Simulation summary

Fe2Co2PtNi (space group No. 38) | PET-OMat-S (machine-learned potential) | volume 12 Å³/atom
Sr4Al2PN (space group Amm2) | MACE-MPA-0 (machine-learned potential) (remark: without LO-TO splitting) | top optical phonon 335 cm-1
Ag2PNS4 (space group No. 8), biaxial ε∥ = +1.6%, (001) plane | PBE+D3(BJ) | lattice constant a 9.506 Å | lattice constant b 3.543 Å | lattice constant c 8.966 Å | density 4.290 g/cm³ | mean distance to the nearest neighbour 2.026 Å | shortest distance from N to its first shell of neighbours 1.640 Å
Cs3KRb2Cl3Br3 (space group No. 35), biaxial ε∥ = +1.2%, (010) plane | HSE06@PBE | theoretical band gap 5.3 eV
ZnHgS2 (space group No. 115), uniaxial [100] strain of +1.5%, laterally clamped | PBE (remark: without LO-TO splitting) | top optical phonon 282 cm-1
MgZnO2 (space group No. 156), biaxial ε∥ = +3%, (11-20) plane | MACE-MPA-0 (machine-learned potential) | energy relative to the unstrained cell 12.40 meV/atom | mean in-plane stress, positive in tension 5.414 GPa
γ-elemental iron | PBE (remark: not the ground state) | transverse speed of sound in a polycrystal 4.044 km/s | elastic Debye temperature 605.9 K; vs expt.: Fe (Im-3m): transverse speed of sound 3240 m/s (298 K, Armco iron); Fe (phase not stated): Debye temperature 470 K (mostly from low-temperature calorimetry)
Rb3Na2Br5 (space group No. 139) | PBE+rVV10L | theoretical smallest direct gap 3.674 eV
HfZrO4 (space group Pc), -4.5% biaxial strain in the (001) plane | PET-MAD-S 1.6 (machine-learned potential) | volume 11 Å³/atom
ScZnTlC2 (space group No. 115), at a pressure of 20 GPa | PET-OMAD-S (machine-learned potential) | volume 14 Å³/atom
lutetium(III) fluoride (space group No. 165), under uniaxial strain of +3.6% in the [0001] direction | PBEsol | mean transverse strain -0.954 %
SbNbC2, sheet, -1.2% uniaxial strain in its plane, at right angles to a shortest lattice vector | PBE | hole mass (harmonic mean over directions) 0.623 m_e
L12 TiPt3 (space group No. 221), biaxial ε∥ = +2.4%, (001) plane | r2SCAN (remark: without LO-TO splitting) | top optical phonon 170 cm-1
ZnIn2 (space group No. 140), under uniaxial strain of +2.4% in the [001] direction | PBE | density of states within about 0.2 eV of the Fermi level 0.399 states/eV per atom | energy relative to the unstrained cell 1.959 meV/atom | uniaxial stress, positive in tension 1.260 GPa
Li4In2GaBi (space group R-3m) | MACE-MPA-0 (machine-learned potential) | volume 20 Å³/atom
AgAlGe (space group No. 216) | MACE-MPA-0 (machine-learned potential) (remark: without LO-TO splitting) | top optical phonon 221 cm-1
Li2TaNbO6 (space group No. 12) | vdW-DF (remark: doubtful) | mean electron mass 3.62 m_e
NaLiAs2F12 (space group No. 166), at a pressure of 1.5 GPa | PBE | volume 15 Å³/atom
Pb2SnSe2Te (space group P3m1), at 1.5 GPa | vdW-DF2 | volume 33 Å³/atom
K2ClBr (space group R-3m), -0.5% biaxial strain in the (0001) plane | r2SCAN (remark: doubtful) | hole mass (harmonic mean over directions) 1.808 m_e
GeSi3 (space group C2/m), -0.75% uniaxial strain along [100] | PBE | energy relative to the unstrained cell 0.613 meV/atom | uniaxial stress, positive in tension -1.214 GPa
hexagonal WO3 (space group P6/mmm) | PBE | volume 15 Å³/atom; vs expt.: volume 14.99 Å³/atom (diffraction)
ScBi2FeO6 (space group No. 146) | PBE (remark: doubtful) | hole mass (harmonic mean over directions) 3.073 m_e
Ta3Ir2Co6Al (space group No. 8), at a pressure of 3 GPa | PBEsol | longest distance from Ta to its first shell of neighbours 3.161 Å | change in volume -1.084 %